[PET-MAD-S 1.6 (machine-learned potential)] trigonal Se [P3121]: Hill shear modulus = 4.65 GPa, Hill-averaged Young's modulus = 11.63 GPa, elastic modulus C11 = 6.43 GPa, elastic modulus C12 = 2.10 GPa, elastic modulus C13 = 6.34 GPa, elastic modulus C33 = 59.45 GPa [measured: shear modulus 9 GPa, Young's modulus 23.4 GPa (hexagonal, isotropic average from single-crystal elastic constants, ultrasonics), C11 19.8 GPa (at room temperature, on a single crystal), C12 7.3 GPa (trigonal, single crystal, 298 K), C13 26.2 GPa (hexagonal, single crystal, 300 K), C33 74.1 GPa]